Task: estimate the DFT (r2SCAN) result for InEu$_2$Li$_4$Sb (R$\bar{3}$m, No. 166).
Answer: G-modulus 23.2 GPa and Young's modulus (Y) 56 GPa

Task: estimate the r2SCAN+rVV10 result for BaMnON (P31).
Answer: calculated direct band gap 0.31 eV

Q: What does DFT (r2SCAN) give for Zr2Nb3Re (R-3m)?
A: The cell volume per atom is 19.4 Å³ per atom.

As measured, MgVO3 (Cmmm) has a volume of 13.88 Å³/atom (diffraction).
Q: What does DFT (r2SCAN) give for MgVO3 (C2/m)?
A: The cell volume per atom is 10.1 Å³ per atom.

Q: What does DFT (r2SCAN) give for VPb$_2$O$_4$ (I4/mmm, No. 139)?
A: The D$_{calc}$ is 9.00 g/cc and the cohesive energy is 4.87 eV/atom.

Q: What does RPBE against the same mixture give for LuYO3 (Cm) (compare: mixture)?
A: The RPBE energy relative to the mixture of competing phases is 59 meV atom⁻¹.

Task: estimate the r2SCAN+U result for PdFeLiF$_6$ (R3, No. 146).
Answer: net magnetic moment μ 0.33 μB/atom

Task: estimate the r2SCAN+U+rVV10 result for CrRbF$_4$ (P4/mbm, No. 127).
Answer: cell volume per atom 14.6 Å³ per atom

Experiment gives Co(OH)2 (pink, P-3m1) a formation enthalpy of -539.7 kJ/mol (298.15 K).
Q: What does r2SCAN+U+rVV10 give for cobalt hydroxide (C2/m, No. 12)?
A: The heat of formation is -1.15 eV/atom.

Q: What does DFT (PBE) give for Tl$_3$Er (Pm$\bar{3}$m, No. 221)?
A: The heat of formation is -0.18 eV/atom.

Task: estimate the DFT (r2SCAN) result for Ag$_3$F$_4$ (P2$_1$/c, No. 14) (remark: the magnetic order is undecided).
Answer: maximum local moment m$_{max}$ 0.52 μ_B, magnetisation μ$_{0M}$ 0.11 T and E(lowest non-FM order) − E(FM) 1 meV per magnetic atom

Task: estimate the DFT (r2SCAN) result for Cr2MnFeP4 (Cc).
Answer: heat of formation -0.49 eV/atom